First-principles data

ordered In0.5Ga0.5Se0.5S0.5 (space group P-6m2) / r²SCAN+rVV10 / enthalpy of formation -0.68 eV atom⁻¹
InS (space group I4/mmm) / HSE06 hybrid DFT / computed band gap 0.62 eV [experiment: InS (β, orthorhombic, Pnnm): band gap = 2.07 eV (indirect)]
Li3SbO4 (space group I4/mmm) / r2SCAN meta-GGA / volume 9.1 Å3/atom [experiment: Li3SbO4 (P2/c): volume = 9.49 Å³/atom (293 K, diffraction)]
Tl3SbS3 (space group R3m) / r²SCAN+rVV10 / lowest zone-center optical phonon frequency 34 cm⁻¹ / highest Γ-point phonon frequency including LO–TO splitting 332 cm⁻¹ / average frequency of the IR-active modes 77 cm⁻¹
rock-salt YSe / r²SCAN+rVV10 / net magnetic moment μ 0.00 μB/atom
CuSe2 (space group Pnnm) / phonons alone in PBEsol, at 300 K / 300 K mean free path of conduction electrons 5.4 nm
Ni3Pt3SnTe2 (space group I4mm) / r2SCAN meta-GGA / enthalpy of formation -0.18 eV atom⁻¹
LiSrN (space group Pnma) / r²SCAN+rVV10 / crystallographic density D_x 3.67 g/cm^3 / decomposition energy ΔE_d (compound minus competing phases) -20 meV/atom / cohesive energy 3.43 eV atom⁻¹
Pb2InNbO6 (space group Imm2) / HSE06 hybrid DFT / net magnetic moment μ 0.00 μB/atom
AgFeSe2 (space group Pna21) / r²SCAN+rVV10 / net magnetic moment μ 0.00 μB/atom
Te2IBr (space group C2/m) / r2SCAN meta-GGA / electron effective mass m* 0.31 mₑ
NaCdVO4 (space group Cmcm) / r2SCAN meta-GGA / crystallographic density D_x 4.44 g/cm^3 / decomposition energy ΔE_d (compound minus competing phases) -35 meV/atom / cohesive energy 4.80 eV atom⁻¹
Li3PrBi2 (space group P-3m1) / PBEsol, quasi-harmonic to first order / direction-averaged linear CTE at 300 K from PBEsol 21.0 ppm/K / thermodynamic Gruneisen parameter γ_th from PBEsol at T = 300 K 1.51 / thermal pressure coefficient αK_T at 300 K (PBEsol) 2.47 MPa/K
NaZnNb3O9 (space group Cc) / r2SCAN meta-GGA / enthalpy of formation -2.65 eV atom⁻¹
AuAsTe4 (space group C2/m) / DFT (PBEsol) / volume 26.3 Å3/atom
PbCd2O4 (space group Pbam) / Boltzmann equation in r²SCAN / BTE-calculated mean phonon thermal conductivity κ_ph at 300 K using the r²SCAN functional 4.87 W/mK
Ba2NiSi (space group Pmmn) / r2SCAN meta-GGA (remark: the magnetic order is undecided) / largest local moment 0.12 μ_B / volume magnetization μ_0M 0.03 T / abs((N_↑ − N_↓)/(N_↑ + N_↓)) at E_F 4 % / E(lowest non-FM order) − E(FM) 0.0 meV per magnetic atom
HgPo (space group Fm-3m), (311) surface / r²SCAN+rVV10 / electron work function 4.70 eV
Th2CO2 (space group P-3m1) / r2SCAN meta-GGA / K_0 174 GPa
KInF3 (space group P-1) / r2SCAN meta-GGA / crystallographic density D_x 3.66 g/cm^3 / decomposition energy ΔE_d (compound minus competing phases) 68 meV/atom / cohesive energy 3.88 eV atom⁻¹
RhPdBe2 (space group P4/mmm) / phonons alone in r²SCAN, at 300 K / mean free path of conduction electrons at 300 K with the r2SCAN meta-GGA 25.8 nm
CaNH (space group R3m), gap: HSE06, wavelength: 589, thickness: 500 / r2SCAN meta-GGA / computed Kane parameter E_p for the transition across the lowest direct bandgap 1.45 eV
CaB2C6 (space group P6/mmm) / r²SCAN+rVV10 / crystallographic density D_x 2.17 g/cm^3 / decomposition energy ΔE_d (compound minus competing phases) 38 meV/atom / cohesive energy 6.99 eV atom⁻¹ / DOS at the Fermi level 0.04 per eV per atom
UGa3 (space group Pm-3m) / r2SCAN meta-GGA / enthalpy of formation -0.40 eV atom⁻¹ [experiment: formation enthalpy = -102 kJ/mol (Cu3Au type, 298 K, dynamic differential calorimetry)]